HSE06 predicts that La3CrSe6 (space group Pnnm) has a calculated least direct gap of 0.78 eV. HSE06 predicts that K2Ni(SO4)2·6H2O (space group P21/c) has a calculated least direct gap of 6.47 eV. HSE06 predicts that RbK2PtO2 (space group Pnnm) has a calculated least direct gap of 1.67 eV. r²SCAN+rVV10 predicts that CsAcHgSe3 (space group Cmcm) has a calculated least direct gap of 1.75 eV and a calculated band gap with spin-orbit coupling of 1.61 eV. HSE06 predicts that Mg6MnSe8 (space group Fm-3m) has a calculated least direct gap of 1.04 eV. HSE06 predicts that Cs2KGaI4 (space group P2/m) has a calculated least direct gap of 3.97 eV, a calculated band gap with spin-orbit coupling of 3.70 eV and a calculated least direct gap with spin-orbit coupling of 3.86 eV. HSE06 predicts that GeSeBr2 (space group Pnna) has a calculated least direct gap of 3.04 eV and a calculated band gap with spin-orbit coupling of 2.95 eV. HSE06 predicts that LiAuP2 (space group Cc) has a calculated least direct gap of 0.99 eV, a calculated band gap with spin-orbit coupling of 0.66 eV and a calculated least direct gap with spin-orbit coupling of 1.03 eV. HSE06 predicts that BaLuCo4O7 (space group Pna21) has a calculated least direct gap of 1.97 eV. HSE06 predicts that RbLiCrO4 (space group P63) has a calculated least direct gap of 4.48 eV and a calculated band gap with spin-orbit coupling of 4.41 eV. HSE06 gives cubic lanthanum aluminate a calculated least direct gap of 5.02 eV and a calculated band gap with spin-orbit coupling of 4.85 eV. When LaAlO3 (R-3c) is measured, the band gap is 5.6 eV (single crystal, optical measurement). When LaAlO3 (rhombohedral perovskite, R-3c) is measured, the band gap is 5.5 eV (single crystal, 300 K, VUV optical absorption). HSE06 gives CsAg2PS4 (space group I222) a calculated least direct gap of 2.56 eV and a calculated band gap with spin-orbit coupling of 2.45 eV. HSE06 predicts that C15H14BrMnN2O3S (space group P-1) has a calculated least direct gap of 3.66 eV and a calculated band gap with spin-orbit coupling of 3.64 eV. HSE06 predicts that MoO3 (space group Cmcm) has a calculated least direct gap of 1.92 eV and a calculated band gap with spin-orbit coupling of 1.10 eV. In the lab, MoO3 (orthorhombic alpha-MoO3, Pnma) shows a smallest direct gap of 3.2 eV (nanostructure, diffuse reflectance spectroscopy) and a band gap of 3.2 eV. HSE06 gives magnesite (MgCO3) (space group R-3c) a calculated least direct gap of 7.69 eV and a calculated band gap with spin-orbit coupling of 7.16 eV. HSE06 predicts that SrCaMnNbO6 (space group I-4m2) has a calculated least direct gap of 2.75 eV. HSE06 predicts that Rb2Hg2PdBr8 (space group C2/m) has a calculated least direct gap of 2.78 eV, a calculated band gap with spin-orbit coupling of 2.71 eV and a calculated least direct gap with spin-orbit coupling of 2.73 eV. r²SCAN+rVV10 gives LaAgSn2Te4 (space group P2/m) a calculated least direct gap of 0.96 eV and a calculated band gap with spin-orbit coupling of 0.44 eV. HSE06 predicts that Cs4B2O5 (space group Cm) has a calculated least direct gap of 4.08 eV and a calculated band gap with spin-orbit coupling of 4.04 eV. HSE06 predicts that Cs3IF2 (space group Immm) has a calculated least direct gap of 5.27 eV, a calculated band gap with spin-orbit coupling of 4.98 eV and a calculated least direct gap with spin-orbit coupling of 4.98 eV. r²SCAN+U gives NiB2O4 (space group C2/c) a calculated least direct gap of 4.05 eV. HSE06 gives Cs2LiLaI6 (space group P-3m1) a calculated least direct gap of 3.92 eV, a calculated band gap with spin-orbit coupling of 3.75 eV and a calculated least direct gap with spin-orbit coupling of 3.78 eV. r2SCAN predicts that Y2Cr4Ga3N3 (space group C2/c) has a calculated least direct gap of 0.62 eV. HSE06 gives Sr2SeAt2 (space group P-3m1) a calculated least direct gap of 3.71 eV, a calculated band gap with spin-orbit coupling of 2.55 eV and a calculated least direct gap with spin-orbit coupling of 2.85 eV.